According to r²SCAN+rVV10, CeNiBi (space group P63/mmc) has a site magnetic moment (max.) of 1.04 μB, a magnetic polarization J of 0.17 T, a magnitude of the spin polarization at the Fermi level of 82 % and a min(E_non-FM) − EFM of 4 meV per magnetic atom.

At the r²SCAN+rVV10 level, PdSr6Rb2 (space group P-3m1) shows a site magnetic moment (max.) of 0.06 μB and a magnetic polarization J of 0.01 T.

According to r²SCAN+rVV10, BiAgEu (space group P6_3/mmc) has a site magnetic moment (max.) of 6.92 μB, a magnetic polarization J of 0.98 T, a magnitude of the spin polarization at the Fermi level of 96 % and a min(E_non-FM) − EFM of 9 meV per magnetic atom.

According to r2SCAN, MnCuAs (copper manganese arsenide) (space group Pnma) has a site magnetic moment (max.) of 4.03 μB, a magnetic polarization J of 0.00 T and a min(E_non-FM) − EFM of -241.9 meV per magnetic atom. Measurements on it find an ordered moment of 4.3 μB (for Mn, give or take 0.2, at 6 K, by neutron diffraction, on a single crystal of Cu₀.₉₈Mn₀.₉₆As).

At the r2SCAN level, Pt2GdBa (space group Pmn2_1) shows a site magnetic moment (max.) of 7.06 μB, a magnetic polarization J of 0.82 T, a magnitude of the spin polarization at the Fermi level of 13 % and a min(E_non-FM) − EFM of 6 meV per magnetic atom.

According to PBEsol, Sn2VNb4Si (space group I4/mcm) (remark: the magnetic order is undecided) has a site magnetic moment (max.) of 0.22 μB, a magnetic polarization J of 0.00 T, a magnitude of the spin polarization at the Fermi level of 0.0 % and a min(E_non-FM) − EFM of 0.0 meV per magnetic atom.

According to r²SCAN+U, tetragonal strontium nickel tungstate has a site magnetic moment (max.) of 1.71 μB, a magnetic polarization J of 0.00 T and a min(E_non-FM) − EFM of -13 meV per magnetic atom. Experiment gives it an ordered moment of 1.9 μB (tetragonal B-site ordered double perovskite, for Ni, 1.5 K, neutron powder diffraction).

At the r2SCAN level, Pt2USi2 (space group P4/nmm) shows a site magnetic moment (max.) of 2.45 μB, a magnetic polarization J of 0.00 T, a magnitude of the spin polarization at the Fermi level of 0.0 % and a min(E_non-FM) − EFM of -83 meV per magnetic atom. In experiments on Pt2USi2 (P4/nmm), the ordered moment is 1.67 μB (for U).

According to PBE, CoV (space group P4/mmm) has a site magnetic moment (max.) of 0.23 μB, a magnetic polarization J of 0.00 T, a magnitude of the spin polarization at the Fermi level of 0.0 % and a min(E_non-FM) − EFM of -1 meV per magnetic atom.

At the r2SCAN level, fcc rhodium monohydride shows a site magnetic moment (max.) of 0.63 μB, a magnetic polarization J of 0.52 T, a magnitude of the spin polarization at the Fermi level of 43 % and a min(E_non-FM) − EFM of 35 meV per magnetic atom.

According to r²SCAN+U, Sr2BiCoO6 (space group P21/c) has a site magnetic moment (max.) of 2.93 μB, a magnetic polarization J of 0.00 T and a min(E_non-FM) − EFM of -72 meV per magnetic atom.

According to r2SCAN, Rh3MnRe (space group I4mm) has a site magnetic moment (max.) of 3.67 μB, a magnetic polarization J of 0.00 T, a magnitude of the spin polarization at the Fermi level of 0.0 % and a min(E_non-FM) − EFM of -231 meV per magnetic atom.